We ran HSE06 on BrClCsInO3Te [P-1] and found that its calculated lowest direct bandgap is 4.79 eV, its calculated band gap in the presence of spin-orbit coupling is 4.58 eV, its theoretical density is 4.31 g/cm3 and its ΔE vs. competing phases is 49 meV per atom. When BeP2 (beryllium diphosphide) [I-42d] is calculated with HSE06, the calculated lowest direct bandgap is 1.00 eV, the theoretical density is 2.78 g/cm3 and the ΔE vs. competing phases is 331 meV per atom. As measured, BeP2 (phase not stated) has a density of 2.49 g/cm³. We ran r2SCAN+rVV10 on zincblende zinc(II) sulfide and found that its calculated lowest direct bandgap is 2.70 eV. In the lab, it shows a band gap of 3.68 eV (zinc blende, direct, bulk). We ran HSE06 on anatase-type stannic oxide [I4_1/amd] and found that its calculated lowest direct bandgap is 3.86 eV. When SnO2 (rutile, P42/mnm) is measured, the band gap is 3.7 eV. When Li2Ca(O2)2 [C2/m] is calculated with HSE06, the calculated lowest direct bandgap is 4.99 eV. We ran HSE06 on Mg3WN4 [Pmn21] and found that its calculated lowest direct bandgap is 4.98 eV. When BeGeMgO4 [Pnma] is calculated with HSE06, the calculated lowest direct bandgap is 6.18 eV, the calculated band gap in the presence of spin-orbit coupling is 6.18 eV, the theoretical density is 4.39 g/cm3 and the ΔE vs. competing phases is 21 meV per atom. When InSbSe3 [Pnma] is calculated with HSE06, the calculated lowest direct bandgap is 1.79 eV and the calculated band gap in the presence of spin-orbit coupling is 1.55 eV. Experiment gives it a band gap of 0.92 eV (optical measurement). We ran HSE06 on BrClCsInO4W [Cmce] and found that its calculated lowest direct bandgap is 4.83 eV, its calculated band gap in the presence of spin-orbit coupling is 4.72 eV, its theoretical density is 4.64 g/cm3 and its ΔE vs. competing phases is 5 meV per atom. When CdTe (cadmium(II) telluride) [Pm-3n] is calculated with HSE06, the calculated lowest direct bandgap is 1.53 eV. In experiments on CdTe (F-43m), the band gap is 1.45 eV (bulk). We ran HSE06 on Mn3O7Zn [P6_3] and found that its calculated lowest direct bandgap is 3.33 eV. When AgBiS3Sn [P3m1] is calculated with HSE06, the calculated lowest direct bandgap is 0.97 eV. We ran HSE06 on BiN (bismuth mononitride) [P6_3mc] and found that its calculated lowest direct bandgap is 1.02 eV. When Na4MgAlAs3 [P21/c] is calculated with HSE06, the calculated lowest direct bandgap is 1.81 eV. We ran HSE06 on BrGa3Ge3Na4O12 sodalite and found that its calculated lowest direct bandgap is 4.94 eV. When BeGa4MgMn2Mo3O16 [P6_3mc] is calculated with HSE06, the calculated lowest direct bandgap is 2.73 eV, the calculated band gap in the presence of spin-orbit coupling is 2.61 eV, the theoretical density is 5.60 g/cm3 and the ΔE vs. competing phases is 29 meV per atom. When Al2Ca3Ge3O12 [C2] is calculated with HSE06, the calculated lowest direct bandgap is 5.30 eV. In experiments on Al2Ca3Ge3O12 (garnet, Ia-3d), the optical gap is 6.0 eV (approximate, absorption edge near 210 nm, diffuse reflectance). When CO4Si [I-4] is calculated with HSE06, the calculated lowest direct bandgap is 9.43 eV. We ran HSE06 on HfP2O7 (hafnium diphosphate) [P2_12_12_1] and found that its calculated lowest direct bandgap is 7.32 eV and its calculated band gap in the presence of spin-orbit coupling is 7.23 eV. We ran HSE06 on BiO8Sb2Y [P2/c] and found that its calculated lowest direct bandgap is 4.29 eV. When RbMoSbO6 [Ima2] is calculated with HSE06, the calculated lowest direct bandgap is 3.95 eV. We ran HSE06 on CsRb4SnP3 [C2/m] and found that its calculated lowest direct bandgap is 1.43 eV. We ran HSE06 on NaSmW2O8 [I-4] (remark: 4f levels left out) and found that its calculated lowest direct bandgap is 5.57 eV and its calculated band gap in the presence of spin-orbit coupling is 5.43 eV. When MgZnSb4 [P21/c] is calculated with HSE06, the calculated lowest direct bandgap is 0.78 eV.